Task: estimate the PBEsol+U result for ordered Mg0.8Zn0.2O (No. 139).
Answer: calculated minimum direct band gap 3.666 eV

Task: estimate the DFT (PBE) result for Hf2O6Sn (No. 21).
Answer: calculated minimum direct band gap 3.773 eV

Q: What does HSE06@PBE give for O3SnZn (No. 161) ((0001) biaxial strain, ε = +2%)?
A: The calculated minimum direct band gap is 2.586 eV.
Experimentally, unstrained O3SnZn (R3c) has a band gap of 3.4 eV.

Q: What does HSE06 hybrid DFT give for ScAl2N3 (Immm)?
A: The calculated minimum direct band gap is 3.561 eV.

Task: estimate the HSE06@PBE result for Sr2SnS4 (Ama2) (-2.4% biaxial strain in the (010) plane).
Answer: calculated minimum direct band gap 3.594 eV

Q: What does HSE06 hybrid DFT give for TlGaS2 (P-6m2)?
A: The calculated minimum direct band gap is 1.017 eV.
Experiment gives TlGaS2 (monoclinic, C2/c) a smallest direct gap of 2.62 eV (single crystal, low temperature, exciton peak plus estimated exciton binding energy, exciton absorption).

Q: What does PBE0@PBE give for high quartz (O2Si) ((11-20) biaxial strain, ε = -2.4%)?
A: The calculated minimum direct band gap is 8.509 eV.
Experimentally, unstrained O2Si (P42/mnm) has an optical gap of 8.75 eV (single crystal, 290 K, optical absorption threshold).

Task: estimate the HSE06@PBE result for Hf2N4Si (No. 122) (constrained to the Ge2SiN4 lattice).
Answer: calculated minimum direct band gap 2.516 eV

Q: What does rSCAN give for S2W (No. 194)?
A: The calculated minimum direct band gap is 1.946 eV.
In experiments on S2W (P63/mmc), the smallest direct gap is 1.97 eV (roughly, as the A exciton's energy, at an unstated temperature, by spectroscopic ellipsometry, on exfoliated multilayer flakes).

Task: estimate the HSE06@PBE result for ordered Cd0.25Zn0.75S (No. 156).
Answer: calculated minimum direct band gap 2.499 eV
Experiment gives Cd0.25Zn0.75S (alloy, P63mc) a band gap of 3.2 eV (film, optical absorption).

Task: estimate the HSE06@PBE result for Zn2GeSiN4 (P21) (+4.5% shear strain between [001] and [010]).
Answer: calculated minimum direct band gap 4.093 eV

Q: What does DFT (PBEsol) give for SnSiO4 (C2) (+3% uniaxial strain along [001], other dimensions held)?
A: The calculated minimum direct band gap is 2.948 eV.

Q: What does PBE0 give for HfS4Sn (No. 156) ((0001) biaxial strain, ε = -2%)?
A: The calculated minimum direct band gap is 3.261 eV.

Q: What does PBE0@PBE give for ordered Ga0.75Al0.25P0.75As0.25 (No. 38) (uniaxial [100] strain of +2.4%)?
A: The calculated minimum direct band gap is 2.544 eV.

Q: What does DFT (PBEsol) give for BrIn (No. 221)?
A: The calculated minimum direct band gap is 0.983 eV.
As measured, BrIn (Cmcm) has a smallest direct gap of 2.33 eV (2 K, polarised reflection).

Q: What does HSE06 hybrid DFT give for ordered Sc0.75In0.25N (No. 65)?
A: The calculated minimum direct band gap is 1.858 eV.

Q: What does HSE06@PBE give for zinc-blende TeZn?
A: The calculated minimum direct band gap is 2.197 eV.
Measurements on it find a band gap of 2.26 eV (298 K).

Task: estimate the HSE06@PBE result for ordered In0.75Ga0.25Se (No. 156) ((0001) biaxial strain, ε = -1%).
Answer: calculated minimum direct band gap 1.193 eV

Task: estimate the PBE0 result for brookite TiO2 (Pbca) (-1.6% biaxial strain in the (010) plane).
Answer: calculated minimum direct band gap 4.638 eV
Experiment gives unstrained TiO2 (brookite, Pbca) a band gap of 3.1 eV.

Task: estimate the PBE0 result for C2SiTi (No. 156).
Answer: calculated minimum direct band gap 2.206 eV

Q: What does DFT (PBE) give for SSeSn (No. 9) (uniaxial [010] strain of -1.6%)?
A: The calculated minimum direct band gap is 1.593 eV.

Q: What does DFT (PBEsol) give for ordered CdS0.4Se0.4Te0.2 (No. 119) ((100) biaxial strain, ε = +1.5%)?
A: The calculated minimum direct band gap is 0.269 eV.

Task: estimate the DFT-LDA result for α-SnSe (Pnma).
Answer: calculated minimum direct band gap 0.597 eV
Experimentally, it has a smallest direct gap of 1.07 eV (orthorhombic (GeS-type, Pnma), single crystal, 20 K, photoreflectance).

Q: What does HSE06@PBE give for ordered InGa0.5Al0.5O3 (No. 187) ((11-20) biaxial strain, ε∥ = +3%, ε⊥ = 0)?
A: The calculated minimum direct band gap is 2.926 eV.

Task: estimate the LAK result for BaK2O4Sn (No. 12) ((100) biaxial strain, ε = +3.6%).
Answer: calculated minimum direct band gap 2.063 eV

Task: estimate the LAK result for In3N4Y (No. 12).
Answer: calculated minimum direct band gap 1.405 eV

Task: estimate the GW (G₀W₀@PBE) result for MoSSe (No. 186) (remark: doubtful).
Answer: calculated minimum direct band gap 2.016 eV

Q: What does HSE06@PBE give for ordered MgS0.875Se0.125 (No. 156)?
A: The calculated minimum direct band gap is 3.724 eV.

Task: estimate the r2SCAN meta-GGA result for CuScSiO4 (I212121) (at 3 GPa).
Answer: calculated minimum direct band gap 1.799 eV

Q: What does r2SCAN meta-GGA give for BrCs3I2 (No. 139) ((001) biaxial strain, ε = -1.5%)?
A: The calculated minimum direct band gap is 4.466 eV.

Q: What does DFT (PBE) give for tetragonal SrC2 (I4/mmm) (+2% uniaxial strain along [001])?
A: The calculated minimum direct band gap is 2.451 eV.

Task: estimate the PBE+D3(BJ) result for ordered W0.5Mo0.5S2 (No. 164) ((0001) biaxial strain, ε = +0.5%).
Answer: calculated minimum direct band gap 1.469 eV
As measured, unstrained W0.5Mo0.5S2 (alloy, 2H, P63/mmc) has a smallest direct gap of 1.94 eV (80 K, reflectance spectroscopy).